First-principles data

* orthorhombic BrSbSe [Pnma]: DFT-HSE06 calculated least direct gap 2.15 eV
* hieratite (F6K2Si): r²SCAN+rVV10 calculated least direct gap 8.70 eV; vs observed: optical gap 9.6 eV (powder, 7.3 K, exciton peak in synchrotron VUV luminescence excitation spectrum)
* ZnSO4 [F-43m]: DFT-HSE06 calculated least direct gap 6.50 eV
* cubic AlBr4I4LiSi [P213]: DFT-HSE06 calculated least direct gap 3.82 eV
* hexagonal Li2O4SrTi [P63cm]: DFT-HSE06 calculated least direct gap 5.56 eV, density 3.42 g/cm³, energy above competing phases 35 meV/atom
* monoclinic AlCsSSe [C2/c]: DFT-HSE06 calculated least direct gap 4.11 eV, density 3.65 g/cm³, energy above competing phases 9 meV/atom
* TaON [Pca21]: DFT-HSE06 calculated least direct gap 2.93 eV, density 11.31 g/cm³; vs observed: TaON (C2/m): smallest direct gap 2.59 eV (powder, optical)
* CdZn3Te4 [I-42m]: DFT-HSE06 calculated least direct gap 1.93 eV, density 5.57 g/cm³, energy above competing phases 6 meV/atom
* KBaP [F-43m]: DFT-HSE06 calculated least direct gap 2.01 eV
* ScHfTi2N5 [Cm]: DFT-HSE06 calculated least direct gap 1.95 eV
* cubic BiKSr [F-43m]: DFT-PBE calculated least direct gap 0.93 eV
* rhombohedral N2O2ThU [R-3m]: DFT-HSE06 calculated least direct gap 3.66 eV
* LaAcFe2O6 [R-3]: r²SCAN+rVV10 calculated least direct gap 1.68 eV
* hexagonal AgBaP [P-6m2]: DFT-r2SCAN calculated least direct gap 0.96 eV
* triclinic Li2MoO3 [P-1]: r²SCAN+U+rVV10 calculated least direct gap 1.28 eV
* hexagonal BIN2Sr2 [P-6m2]: DFT-HSE06 calculated least direct gap 4.11 eV
* Sr2IrNbO6 [P21/c]: DFT-HSE06 calculated least direct gap 2.79 eV
* rhombohedral Li2O3Tc [R-3c]: DFT-r2SCAN calculated least direct gap 1.64 eV
* monoclinic AlCa2O6Os [P21/c]: DFT-r2SCAN calculated least direct gap 1.18 eV
* tetragonal F2Pb [P4/nmm]: PBE0 calculated least direct gap 6.12 eV, calculated band gap with spin-orbit coupling 5.69 eV, density 8.54 g/cm³, energy above competing phases 54 meV/atom; vs observed: F2Pb (Fm-3m): band gap 5.84 eV (298 K, reflectance); F2Pb (phase not stated): band gap 5.8 eV (300 K), density 8.24 g/cm³ (298 K)
* rhombohedral Cl2CuNa [R-3m]: DFT-HSE06 calculated least direct gap 4.91 eV
* Ag2PbCdS4 [Pc]: DFT-HSE06 calculated least direct gap 0.60 eV
* tetragonal K2MgP2Zn [P-4m2]: HSEsol calculated least direct gap 1.79 eV, density 2.76 g/cm³, energy above competing phases 9 meV/atom
* LaB7C [P-3m1]: DFT-r2SCAN calculated least direct gap 2.24 eV
* trigonal LiO6TaW [P312]: DFT-r2SCAN calculated least direct gap 3.72 eV
* Sr(OH)Cl·2H2O [Cm]: r²SCAN+rVV10 calculated least direct gap 5.35 eV
* trigonal F4LuRb [P-3m1]: DFT-HSE06 calculated least direct gap 8.88 eV, density 5.54 g/cm³, energy above competing phases 38 meV/atom
* cubic PRhZr [F-43m]: DFT-HSE06 calculated least direct gap 2.32 eV
* orthorhombic Cs2KO6Os [Pmn21]: DFT-r2SCAN calculated least direct gap 1.57 eV
* NiMnI2 [R3m]: DFT-HSE06 calculated least direct gap 2.01 eV
* SrMnO3 [P63/mmc]: DFT-r2SCAN calculated least direct gap 2.69 eV; vs observed: SrMnO3 (4H hexagonal perovskite, P63/mmc): band gap 2.5 eV (film, UV-Vis transmission)
* tetragonal Cl2F4K2Mn [I4/mmm]: r²SCAN+U calculated least direct gap 2.20 eV